Computed values

At the r²SCAN+rVV10 level, InAlSnO4 [C2/m] shows a formation enthalpy of -2.23 eV atom⁻¹.
According to r2SCAN, monoclinic Au2IrO3 [Pm] has a density of 12.18 g/cm3, an energy above the convex hull of competing phases of 49 meV/atom, an E_coh of 4.21 eV atom⁻¹ and a total density of states (TDOS) at E_F of 0.30 per eV per atom.
At the r²SCAN+DMFT at 600 K with a fixed double counting level, hexagonal Hf2VMn3 [P63/mmc] (double counting: fixed, kelvin: 600) shows a minimum of the magnetic-ion character at the VBM and at the CBM (DMFT, 0 if gapless or if the gap is set by a wide band) of 0.00 %.
According to r2SCAN, orthorhombic Mn3MoN4 [Pnma] has a maximum on-site magnetic moment of 3.67 μB, a magnetization of 0.00 T and an energy of the lowest non-ferromagnetic order relative to the ferromagnetic state of -282 meV per magnetic atom.
According to r2SCAN, Mn4BeAlB4 [Immm] has a volume of 9.2 Å³/atom.
Experiment gives VSi2 (P6422) a volume of 12.82 Å³/atom (diffraction). According to r2SCAN, orthorhombic VSi2 [Cmcm] has a volume of 12.9 Å³/atom.
According to r²SCAN+rVV10, orthorhombic ScPdAs [Pnma] has a volume of 16.9 Å³/atom.
According to r²SCAN+U, Zn2CoMnO4 [Pc] has a bulk modulus B_0 of 139 GPa.
According to r2SCAN, trigonal HgBrF2 [P-3m1] has a net magnetization of 0.00 Bohr magnetons per atom.
At the r²SCAN+rVV10 level, monoclinic CuNiCoSnS4 [Pc] shows a volume of 18.9 Å³/atom.
At the r2SCAN level, trigonal BaSc2Sn3 [P-3m1] (remark: the magnetic order is undecided) shows a net magnetization of 0.04 Bohr magnetons per atom.
According to r2SCAN, Sr3Sc2O5Se [P4/mmm] has a volume of 16.6 Å³/atom.